crystal	symmetry	case	method	result	experiment
Ni1 P1 Ru1	F-43m, cubic	(210) surface, without spin polarization	DFT-r2SCAN	surface energy 2.1 J/m²	-
NaLiCaMo6Se8	P1	-	DFT-r2SCAN	shear modulus 26 GPa; Young's modulus 63 GPa	-
beta-SeO2	Pmc21, orthorhombic	-	an optimally tuned hybrid with spin-orbit coupling	calculated band gap 5.9 eV	-
Ir1 K7 O24 Sm1 Ta7	P1, triclinic	-	an optimally tuned hybrid (PBE-based)	tuned share of exact exchange at short range 17.1 %; spread of the Wannier function that it's tuned on 5.05 Å²	-
Ir1 O4 Ti1	Cmmm, orthorhombic	(130) surface	DFT-r2SCAN	surface energy 1.4 J/m²	-
Ca3 Se2 Te1	Pmmn, orthorhombic	-	r²SCAN+rVV10	formation energy -2.2 eV per atom	-
B2 Na6 O7	Pc, monoclinic	(010) surface	DFT-r2SCAN	surface energy 0.7 J/m²	-
Cl4 Mg1 Na2	Fd-3m, cubic	-	r²SCAN+rVV10	formation energy -2.1 eV per atom	-
Au3 Cs2 O8 Si4	P6/mmm, hexagonal	-	DFT-r2SCAN	volume 21 Å³ per atom	-
CaTbFeCoSi4	P21/m	(211) surface	DFT-r2SCAN	surface energy 1.3 J/m²	-
Cu1 Fe1 O8 Sr4	Cmmm, orthorhombic	-	DFT-r2SCAN	formation energy -2.3 eV per atom	-
β-Ga2Se3	-	-	r²SCAN+rVV10	volume 25 Å³ per atom	volume 24.56 Å³/atom (diffraction)
HfS3	P21/m	-	DFT-HSE06	calculated least direct gap 2.03 eV	HfS3 (monoclinic ZrSe3-type, P21/m): smallest direct gap 2.3 eV (nanostructure, UV-vis-NIR absorption)
Ag1 Cd1 Hg1 In1 Se4	I-4, tetragonal	neutral Ag vacancy, Ag-rich regime	r²SCAN+rVV10	formation energy 0.8 eV	-
Cu1 Na2 S4 Sb1	I-4, tetragonal	-	DFT-HSE06	calculated least direct gap 2.12 eV; calculated band gap with spin-orbit coupling 2.11 eV; density 3.02 g/cm³; energy above competing phases 9 meV/atom	-
Cu3 S3 Y1	R-3, rhombohedral	element: Cu, temperature: 600, vacancies: 0	PET-MAD corrected by r²SCAN, by classical dynamics	log tracer diffusion coefficient of Cu (or its upper limit) at 600 K in the perfect crystal -7.92 log₁₀ of cm²/s; log10 of Cu's ionic conductivity (or its upper limit) at 600 K in the perfect crystal, in dynamics under a potential corrected by DFT -2.94 S/cm	-